Calculated properties

anatase-type zirconium dioxide, +3% strain applied along the [001] axis; WC; volume 14.3 Å³/atom; vs lab value: unstrained ZrO2 (P21/c): volume = 11.73 Å³/atom (298 K, diffraction)
Ba1 Ca1 O6 Zr2 [No. 44]; DFT (PBE); volume 14.2 Å³/atom